crystal & symmetry & case & method & remark & calculated electronic band gap [eV] & observed \\
\hline
ZnIn3PTe4 & P1 & - & HSE06 hybrid DFT & - & 1.6 & - \\
SrAg$_2$GeS$_3$Se & No. 1 & - & r2SCAN meta-GGA & - & 0.7 & - \\
intermetallic TaPd$_2$ & No. 63 & - & WC & - & 0.0 & - \\
Pb$_4$CdSTe$_4$ & No. 166 & +1.6% isotropic strain within the (0001) plane & HSE06 hybrid DFT & - & 1.0 & - \\
barium cobalt fluoride BaCoF$_6$ & No. 166 & - & r2SCAN meta-GGA & - & 0.9 & - \\
hexagonal close-packed Al & - & -0.8% [0001] uniaxial strain & DFT-LDA & - & 0.0 & unstrained Al (phase not stated): band gap 0 eV (a metal, no gap) \\
C40 VSi2 & P6422 & - & rSCAN & - & 0.0 & band gap 0 eV (a metal, no gap) \\
LiGaSeS & No. 24 & - & HISS+SOC & - & 4.2 & - \\
zirconium lithium silicide ZrLiSi & No. 187 & - & AM05 & - & 0.0 & - \\
ordered Ta$_{0.5}$Nb$_{0.5}$AsO$_5$ & No. 38 & at the lattice parameters of TaNbV$_2$O$_{10}$ & N12 & - & 2.8 & - \\
strontium aluminum arsenide Sr$_3$Al$_2$As$_4$ & No. 15 & - & TASK & - & 2.3 & - \\
magnesium bismuth iodide Mg$_3$BiI$_3$ & No. 6 & - & DFT-LDA & - & 0.9 & - \\
3R-ZrCl$_2$ & - & - & TPSSh & - & 1.4 & - \\
sodium aluminum sulfide NaAlS$_2$ & No. 115 & - & HSE06 hybrid DFT & - & 3.5 & - \\
ordered Mg$_{0.75}$Hg$_{0.25}$S & No. 65 & - & HSE06 hybrid DFT & - & 1.2 & - \\
intermetallic MgLa$_2$Y & No. 99 & +1.6% isotropic strain within the (001) plane & HSE06 hybrid DFT & - & 0.0 & - \\
NaNO$_3$ & No. 59 & - & DSH & - & 8.3 & - \\
CuAlSSe & No. 24 & - & optB88-vdW & - & 1.3 & - \\
strontium zinc sulfide Sr$_4$ZnS$_5$ & No. 139 & - & GW (G0W0 from PBEsol) & - & 2.5 & - \\
ordered Nb$_2$CSi$_{0.5}$Sn$_{0.5}$ & No. 187 & at the lattice parameters of Hf$_4$C$_2$SiSn & HSE06 hybrid DFT & - & 0.0 & - \\
ordered Hg$_{0.6}$Zn$_{0.4}$S$_{0.2}$Te$_{0.8}$ & No. 8 & - & HSE06 hybrid DFT & - & 0.6 & - \\
HInSe$_2$ & No. 160 & - & AM05 & - & 1.1 & - \\
gold tin antimonide AuSn$_2$Sb & No. 166 & +2% isotropic strain within the (0001) plane & SCAN+rVV10 & - & 0.0 & - \\
intermetallic ScPd$_2$Cu & No. 139 & - & r2SCAN+SOC & - & 0.0 & - \\
sodium palladium oxide Na$_2$Pd$_3$O$_4$ & No. 71 & uniaxially strained by +2% along [001], zero transverse strain & r2SCAN+D3(BJ) & - & 0.6 & - \\
rock-salt CaTe & No. 225 & at 1.5 GPa & DFT (PBEsol) & - & 1.2 & CaTe (Fm-3m) at ambient pressure: optical gap 4.1 eV \\
ordered Ta$_{0.5}$Nb$_{0.5}$W$_4$Mo & No. 2 & - & r2SCAN meta-GGA & - & 0.0 & - \\
ordered AlP$_{0.4}$As$_{0.6}$ & No. 119 & - & MGGAC & - & 2.3 & - \\
scandium gallium copper oxide ScGaCu$_2$O$_4$ & No. 187 & superlattice with 2/2 periodicity & revM11 & - & 8.6 & - \\
K2Sb2STe2Se & P1 & - & TPSSh & - & 1.7 & - \\
AcSCl & No. 216 & +1% isotropic strain within the (111) plane & r2SCAN+D4 & - & 4.1 & - \\
AgTl2AsS2 & I-4m2 & at 1 GPa & B1WC & doubtful: the k-mesh, or the interpolation on it, may be too coarse & 0.3 & - \\